DFT results

At the SevenNet-l3i5 (machine-learned potential) level, Nb$_5$C$_6$ (No. 193) shows a bulk modulus B$_0$ of 222 GPa. According to PBE, normal spinel SnMg$_2$O$_4$ has a bulk modulus B$_0$ of 140 GPa. At the SevenNet-0 (machine-learned potential) level, Li3Ag3Sn2 (Pmm2) shows a bulk modulus B$_0$ of 47 GPa. According to EAM (force field), NiPtCo$_2$ (No. 160) has a bulk modulus B$_0$ of 184 GPa. At the PBE level, HfGeN$_2$ (No. 123) shows a bulk modulus B$_0$ of 189 GPa. According to PBEsol, rock-salt TaC (Fm-3m) has a bulk modulus B$_0$ of 346 GPa. Experimentally, it has a bulk modulus of 344 GPa (room-temperature experiment of Brown et al. 1966). According to MACE-MPA-0 (machine-learned potential), ordered In$_{0.5}$Al$_{1.5}$O$_3$ (No. 148) has a bulk modulus B$_0$ of 206 GPa. At the r2SCAN level, Mg$_2$CaSb$_2$ (No. 164) (in the unit cell of CaMg$_2$Bi$_2$) shows a bulk modulus B$_0$ of 34 GPa.